Calculated properties

[HSE06] hexagonal Na3Bi (P63/mmc): calculated band gap = 0.0 eV [observed: Na3Bi (6-layer polytype, P63/mmc): band gap 0.07 eV (film, 4 layers, 4.5 K, scanning tunnelling spectroscopy)]
[PBEsol] ZrTiSi2 (Pmn21), (100) surface, 3.7 Å film: mean distance to the nearest neighbour = 2.503 Å, distance between the film's outermost nuclei = 2.086 Å, shortest distance between two atoms = 2.390 Å
[PBE] orthorhombic NbTaSi2(010) slab (Amm2), 9.8 Å thick: work function = 4.0 eV
[LDA] 1T-PtSe2: volume = 19 Å³ per atom [observed: volume 20.18 Å³/atom (diffraction)]
[PBEsol] In2Ga4As5Sb (Cm): lattice constant a = 15.42 Å, lattice constant b = 4.137 Å, lattice constant c = 9.949 Å, β of the conventional cell = 105.9 °
[PBEsol+D3(BJ)] tetragonal LiOH (P4/nmm): formation energy = -1.6 eV per atom [observed: formation enthalpy -485 kJ/mol (298 K)]
[PET-MAD-S 1.6 (machine-learned potential)] HfTiC2 (R-3m): volume = 11 Å³ per atom
[PBE+D3(BJ)] orthorhombic tridymite (SiO2) (C2221), (110) surface plane, 13.2 Å thick: calculated smallest direct gap = 1.583 eV [observed: bulk SiO2 (P42/mnm): optical gap 8.75 eV (single crystal, 290 K, optical absorption threshold)]
[LDA] monoclinic Bi3SbTe6 (Cm), nanosheet, number of layers: 2: electron affinity = 4.7 eV
[PBE+D3(BJ)] gamma-GaSe, neutral Ga vacancy (site 1 of 2), cell size N_atoms = 28: calculated widest gap near the Fermi level = 1.047 eV, calculated gap between filled and empty levels = 0.000 eV [observed: undoped GaSe (R3m): band gap 2.01 eV (295 K, photoluminescence peak)]
[PBEsol] MoSSe, nanosheet: calculated widest gap near the Fermi level = 1.688 eV, calculated gap between filled and empty levels = 1.688 eV
[PBEsol+U] rhombohedral Sb2FeGaO6 (R3), Sn-for-Sb substitution (site 2 of 2), on 1 of 6 sublattice sites: net spin moment of the cell = 14 μB, largest spin moment on one atom = 4.158 μB